DFT results

## Ni4AuAl3 [P4/mmm]
DFT (LDA) results
atomic volume: 11.9 Å³ per atom

## RuPt3 [No. 221]
PET-OMAD-S (machine-learned potential) results
atomic volume: 14.6 Å³ per atom

## La2NiN2 [No. 139]
DFT-HSE06 results
atomic volume: 16.9 Å³ per atom

## W3Sn [Pm-3n]
rev-vdW-DF2 results
atomic volume: 16.7 Å³ per atom

## Ti2CuGe [No. 123]
DFT-PBEsol results
atomic volume: 14.3 Å³ per atom

## Cu2Sc2STe3 [C2]
DFT-r2SCAN results
atomic volume: 23.4 Å³ per atom

## cubic hafnium(IV) nitride [No. 220], uniaxially strained by -1.5% along [110]
DFT-PBEsol results
atomic volume: 10.4 Å³ per atom
measured: unstrained Hf3N4 (I-43d): volume 10.75 Å³/atom (diffraction)

## Mg2Zn3Te5 [I-4m2], +0.75% uniaxial strain along [110]
DFT-r2SCAN results
atomic volume: 30.7 Å³ per atom